DFT results

Calculations on GeS2 [I-42d] with PET-OMat-S+D3(BJ) (machine-learned potential) (remark: doubtful: it relaxed to a cell whose proportions differ from the given one's by over 8%) yield a V/N of 22.8 Å³/atom. Experiment gives it a volume of 22.88 Å³/atom (diffraction).
Calculations on As2Te2O [R3m] with PBE+D4 yield a V/N of 21.3 Å³/atom.
Calculations on ZrWMo2N4 [P2/m] (-1% biaxial strain in the (010) plane) with DFT (PBE) yield a V/N of 10.5 Å³/atom.
Calculations on CuCrO2 [C2/m] (-0.5% biaxial strain in the (001) plane) with CHGNet 0.3.0 (machine-learned potential) (remark: doubtful) yield a V/N of 11.4 Å³/atom. Experiment gives unstrained CuCrO2 (R-3m) a volume of 10.91 Å³/atom (diffraction).
Calculations on TiSn4S8Se2 [P3m1] with PET-MAD-S 1.6+D3(BJ) (machine-learned potential) yield a V/N of 22.8 Å³/atom.
Calculations on AgSnF6 [P-1] (biaxially strained by -1.5% in the (001) plane) with DFT-LDA yield a V/N of 13.2 Å³/atom. When unstrained AgSnF6 (P-1) is measured, the volume is 14.73 Å³/atom (diffraction).
Calculations on Nb [Im-3m] with DFT (PBEsol) yield a V/N of 17.7 Å³/atom. In the lab, it shows a volume of 18.56 Å³/atom (diffraction).
Calculations on ScZnTlC2 [P-4m2] (P = 5 GPa) with DFT-LDA yield a V/N of 14.9 Å³/atom.
With DFT (PBE), we obtain for CoNiSi4 [R-3m] a V/N of 13.0 Å³/atom.
Calculations on Sr2TiSnO6 [Fm-3m] with r²SCAN+SOC yield a V/N of 12.6 Å³/atom.
Calculations on SnSi2 [Cm] (+1.2% uniaxial strain along [100]) with PET-OMat-S (machine-learned potential) yield a V/N of 25.2 Å³/atom.
Calculations on SnSiO4 [Pc] (biaxially strained by +1% in the (001) plane) with rigid-ion Morse (force field) (remark: doubtful: it relaxed to a cell whose proportions differ from the given one's by over 8%) yield a V/N of 16.8 Å³/atom.